ordered ScAl0.5In0.5O3 in R3, #146 was studied in GGA-PBE, where its theoretical energy gap equals 3.49 eV.

Sb2SeSI2 in Pmn21, #31 was studied in PBE+D3(BJ), where its theoretical energy gap equals 1.23 eV.

Within GGA-PBE, the (110) surface of ZrCoBi in F-43m (10.9 Å film) (remark: doubtful: the gap is so narrow that the bands may be crossed or inverted) is found to have a theoretical energy gap of 0.14 eV.

Within PW91, the (110) facet of Rb2KCrF6 in Fm-3m, #225 (12.7 Å thick film) is found to have a theoretical energy gap of 2.02 eV.

Within PBE0@PBE, ordered Na4Sn0.5Ge0.5O3 in P1, #1 is found to have a theoretical energy gap of 3.35 eV.

Within GGA-PBEsol, the (11-20) surface of GeSi5 in P3m1 (3.9 Å film, hydrogen-capped) is found to have a theoretical energy gap of 2.05 eV.

Within GGA-PBE, YScIn2N4 in Cm, #8 is found to have a theoretical energy gap of 1.24 eV.

Within DFT-LDA, the (001) facet of MoSi2-type Ti2Zn in I4/mmm, #139 (5.4 Å thick film) is found to have a theoretical energy gap of 0.00 eV.

In the lab, Sr2MoO4 (I4/mmm) shows a band gap of 0 eV (a metal, no gap). Within HSE, layered perovskite Sr2MoO4 in I4/mmm, #139 is found to have a theoretical energy gap of 0.00 eV.

In the lab, bulk GeTe (R3m) shows an optical gap of 0.8 eV (crystalline, approximate absorption edge, probably Burstein-shifted above the true gap). The (11-20) facet of α-GeTe (4.2 Å thick film) was studied in PBE0@PBE, where its theoretical energy gap equals 1.44 eV.

The (11-20) facet of LaY3O6 in P3m1, #156 (7.4 Å thick film) was studied in GGA-PBEsol, where its theoretical energy gap equals 2.87 eV.

Within RPBE, a (0001)-oriented film of Ge3N4 (≈8 Å thick, N → Sb substitution at the outermost N sites) is found to have a theoretical energy gap of 0.76 eV.